Task: estimate the r²SCAN result for orthorhombic Ga2S3 (Cmc21).
Answer: electronic permittivity by r2SCAN 4.47
In experiments on Ga2S3 (γ, F-43m), the electronic permittivity is 5.8 (298 K, infrared reflectivity).

Q: What does PBEsol give for Ti17Ir18Sn (P4/mmm)?
A: The formation energy is -0.82 eV/atom.

Task: estimate the r²SCAN result for CuPt-type InGaP2.
Answer: computed least direct gap 1.09 eV
As measured, it has a band gap of 1.8 eV (CuPt-ordered, 298 K, spontaneously ordered sample, approximate value).

Q: What does derived from a search for surface states (r²SCAN) give for orthorhombic SrGeO2(OH)2 (Fdd2) (remark: may differ on a face or cut of like energy)?
A: The share of the crystal's semilocal gap that the face keeps is 92 %.

Task: estimate the the study of doping limits (r²SCAN+rVV10, against HSE06's band edges) result for Y3AsTe3 (I4132).
Answer: p-type doping limit above the valence-band top 0.21 eV and n-type doping limit below the conduction-band bottom -1.14 eV

Q: What does r²SCAN give for Pd7B4 (C2/c)?
A: The computed band gap is 0.00 eV.

Q: What does r²SCAN+U+rVV10 give for monoclinic NaNi2CoO6(001) (P2/m) (no spin)?
A: The ionization potential is 6.44 eV.

Task: estimate the r²SCAN result for tetragonal VAl (P4/mmm).
Answer: magnetic moment 0.00 μB/atom

Q: What does r²SCAN, against HSE06's band edges give for a N substitutional on O (N_{O}) in orthorhombic Ca2GeO4 (Pnma)?
A: The defect's donor level, below the conduction-band bottom is 4.15 eV, the defect's acceptor level, above the valence-band top is 2.81 eV and the depth of N's deepest level is 2.65 eV.

Q: What does r²SCAN give for AlSiCN (Pmn21)?
A: The bulk modulus is 218 GPa.

Q: What does r²SCAN give for tetragonal Zn2PI(101) (I-42d)?
A: The semilocal ionisation energy is 5.66 eV and the semilocal electron affinity is 3.27 eV.

Task: estimate the r²SCAN result for a neutral O vacancy in Ca4Ru6O19 (I23) (O-rich).
Answer: formation energy 1.55 eV

Task: estimate the r²SCAN result for rhombohedral VMnCo3Si (R3m).
Answer: formation energy -0.29 eV/atom

Task: estimate the an estimate of Ce³⁺'s light (PBEsol ΔSCF and a learned potential's force constants) result for orthorhombic Sr2SiO4 (Pnma).
Answer: estimated Stokes shift of Ce³⁺ 0.42 eV and estimated width of each of Ce³⁺'s two emission bands at 300 K 269 meV

Q: What does HSE06 give for Na3LiMo6Se8 (P-1)?
A: The computed least direct gap is 1.96 eV and the computed band gap with spin-orbit coupling is 1.78 eV.

Task: estimate the r²SCAN result for tetragonal Li8MgNi (P4/nmm).
Answer: density 1.20 g/cm³, energy above competing phases 37 meV/atom, cohesive energy 1.89 eV/atom and states at Fermi level 0.45 per eV per atom